At the r2SCAN+rVV10 level, bulk rock-salt TiC (mechanically free) (remark: not checked against measurements) shows a lattice constant a of 4.319 Å.
According to PBEsol, perovskite BaTiO3 with 2 Al for Ti and 1 O vacancy in 8 formula units (lowest arrangement found, stress-free, space group P4mm, pseudocubic axes a ≤ b ≤ c) (remark: not checked against measurements) has a unit cell parameter a of 3.917 Å, a b lattice parameter of 3.917 Å, a cell length c of 4.067 Å, a formula-unit volume of 62.40 Å³ and a ⟨B–X–B⟩ angle (B = octahedral cation, X = bridging anion) of 173.2 deg.
At the r2SCAN+rVV10 level, a coherent rutile TiO₂/SnO₂ multilayer with periodic (100) stacking (alternating 1 and 3 cation layers, zero stress, space group P2, axes of the ideal rutile cell) (remark: not checked against measurements) shows a unit cell parameter a of 4.713 Å, a b lattice parameter of 4.712 Å, a cell length c of 3.146 Å, a formula-unit volume of 34.93 Å³ and a maximum absolute deviation of the lattice angles α, β, γ from 90° of 0.4 deg.
At the r2SCAN level, Laves phase CsBi2 (Fd-3m) (remark: without dispersion, so weakly bound layers or chains may lie too far apart) shows a unit-cell parameter a of 9.770 Å. Experimentally, it has a = 9.76 Å (C15 Cu2Mg type).
According to LDA, a rocksalt (RS) AlN supercell with substitutional doping of 4.17 Ca per 100 cations and 4.17 O per 100 anions (zero pressure, one Al₄₆Ca₂N₄₆O₂ SQS) (remark: not checked against measurements) has an a lattice parameter of 4.048 Å.
At the PBEsol level, wurtzite Al₀.₆₇Sc₀.₃₃N alloyed with Zn and Ti at 8.33% and 8.33% of the cation sites, respectively (zero pressure, one Al₂₄Sc₁₆Ti₄Zn₄N₄₈ SQS) (remark: not checked against measurements) shows an a lattice parameter of 3.315 Å and a c-axis length of 4.915 Å.
At the LDA level, vacancy-compensated Sr-doped Pca2₁ HfO₂, Sr on 6.25% of cation sites and vacancies on 3.12% of O sites ((111) film, +2% epitaxial strain, one Hf₃₀Sr₂O₆₂ SQS supercell) (remark: not checked against measurements; the polar phase is strongly distorted) shows an a lattice parameter of 5.196 Å, a unit-cell parameter b of 5.025 Å and a c-axis length of 5.090 Å.
At the LDA level, Hf-alloyed anatase TiO₂ with 1 Hf on the Ti sublattice per 8 formula units ((101) film at -2% biaxial strain, space group Cm, the ideal anatase cell's axes) (remark: not checked against measurements) shows a unit cell parameter a of 3.804 Å, a b lattice parameter of 3.692 Å, a cell length c of 9.560 Å, a formula-unit volume of 33.53 Å³ and a maximum absolute deviation of the lattice angles α, β, γ from 90° of 2.7 deg.
According to r2SCAN, orthorhombic MoB has a unit-cell parameter a of 3.147 Å, a b-axis lattice constant of 8.4926 Å and a unit cell dimension c of 3.0827 Å. Experimentally, MoB (Cmcm) has a = 3.142, b = 8.496, c = 3.072 Å (on the paper's own axes).
At the r2SCAN level, layer-ordered wurtzite GaN with Sc on 41.7% of cation sites, filling one basal plane after the next adjacent one (Ga₂₈Sc₂₀N₄₈ periodic cell, no epitaxial constraint, relaxed lattice) shows an a lattice parameter of 3.314 Å and a c-axis length of 5.309 Å.
At the r2SCAN level, Lu-substituted AlN in the rocksalt structure (Lu cation-site fraction 41.7%) (zero pressure, one Al₂₈Lu₂₀N₄₈ SQS) (remark: not checked against measurements) shows an a lattice parameter of 4.420 Å.
At the r2SCAN+rVV10 level, Y,Ta-codoped polar orthorhombic Hf₀.₅Zr₀.₅O₂ (Pca2₁) with 6.25% Y and 6.25% Ta on the cation sites ((001) film, 0% epitaxial strain, one Hf₁₄Zr₁₄Y₂Ta₂O₆₄ SQS supercell) (remark: not checked against measurements) shows an a lattice parameter of 5.255 Å, a unit-cell parameter b of 5.050 Å and a c-axis length of 5.073 Å.